Simulation summary

Task: estimate the PBEsol result for La substituting for Ba in Ba2FeNbO6 [P4/mmm] (12.5% La) (remark: not the ground state).
Answer: length of lattice vector a 3.988 Å, c 8.248 Å, average distance from the dopant site to its 12 nearest neighbors 2.812 Å and ΔV_atom/V_atom -0.367 %

Task: estimate the LDA result for ZrMoCN [P3m1].
Answer: compression modulus 313 GPa

Q: What does PBEsol give for GeCSi6O16 [P-4]?
A: The electron effective mass is 0.65 m0.

Q: What does r²SCAN give for the (010) face of Ta2O5 (tantalum pentoxide) [Cmmm] (6.6 Å film)?
A: The calculated min. direct gap is 3.440 eV.
As measured, bulk Ta2O5 (Amm2) has a band gap of 4.0 eV (powder, diffuse reflectance).

Task: estimate the PBEsol result for the (0001) hexagonal close-packed lead surface (14.9 Å film).
Answer: surface formation energy 0.45 J/m^2
Experimentally, Pb (fcc, Fm-3m) has a mean surface energy of 0.61 J/m² (best value, extrapolated to 0 K).

Q: What does PBEsol give for Cr5Te3S5 [Cm]?
A: The ΔEf is -0.45 eV per atom.

Q: What does optB88-vdW give for a sulfur-on-bromine substitution (S_Br) in K4Br3Cl [Im-3m] (1 in 12)?
A: The total magnetization of the cell is 0.996 Bohr magnetons and the max. atomic spin moment ms is 0.450 Bohr magnetons.

Q: What does HSE06@PBE give for the (110) B1 lead selenide surface (8.7 Å film)?
A: The calculated min. direct gap is 1.566 eV.
In experiments on bulk PbSe (rocksalt, Fm-3m), the smallest direct gap is 0.29 eV (300 K).

Task: estimate the PBEsol result for neutral antisite molybdenum on the tungsten sublattice (Mo_W) (site 1 of 3) in W3MoGeSi7 [Cm] (36-atom cell, from the pure elements).
Answer: E_form -0.51 eV

Q: What does PBE give for the (010) Ta2NbC3 surface [Immm] (6.7 Å film)?
A: The electron work function is 3.49 eV.

Task: estimate the PBEsol result for BaPb3S4O12 [Pm] (remark: doubtful).
Answer: electron effective mass 1.06 m0

Q: What does HSE06 give for a nanosheet of W2S3Se [Cm] (3 layers) (remark: doubtful)?
A: The E_vac − E_CBM is 3.32 eV.

Task: estimate the PBEsol result for Hg2SSe [P3m1].
Answer: compression modulus 55 GPa

Q: What does PBE give for the (11-20) TiCu surface [P-6m2] (6.8 Å film)?
A: The electron work function is 3.55 eV.

Q: What does PBEsol give for a (0001)-oriented film of Mn3Ir (about 8 Å thick)?
A: The length of lattice vector a is 5.114 Å, the nearest-neighbor distance averaged over all atoms is 2.363 Å and the thickness d from the bottommost to the topmost atom is 6.003 Å.

Task: estimate the r²SCAN+D3(BJ) result for a sheet of Sb4Se3Te3 [Pm] (2 layers).
Answer: E_vac − E_CBM 4.19 eV

Q: What does PET-OMAD-S (machine-learned potential) give for the (010) TiW surface [Cmmm] (9.1 Å film)?
A: The surface formation energy is 2.40 J/m^2.

Q: What does PBE give for the (110) CoNiAl2 surface [Pmm2] (6.5 Å film)?
A: The surface formation energy is 1.34 J/m^2.

Q: What does EAM (force field) give for the (001) fcc cobalt surface (5.2 Å film)?
A: The surface formation energy is 2.75 J/m^2.
Measurements on Co (Fm-3m) find a mean surface energy of 1.95 J/m² (solid at melting point).

Q: What does rVV10 give for Ta2Sn2S6TeSe [P3m1]?
A: The electronic DOS in a window of about ±0.4 eV centered on the Fermi energy is 0.371 states/eV per atom.

Task: estimate the r²SCAN+rVV10 result for a (001)-oriented film of MgO (magnesium oxide) (about 8 Å thick).
Answer: E_vac − E_CBM 1.30 eV

Task: estimate the EAM (force field) result for Co4Cu3Ag [P-6m2].
Answer: mean atomic volume 12.3 Å^3/atom

Task: estimate the PBE+D3(BJ) result for WNbS2Se2 [P3m1].
Answer: electronic DOS in a window of about ±0.4 eV centered on the Fermi energy 0.382 states/eV per atom

Q: What does r²SCAN give for Cd3SSe2 [Cm]?
A: The length of lattice vector a is 15.79 Å, the cell length b is 4.280 Å and the c is 10.18 Å.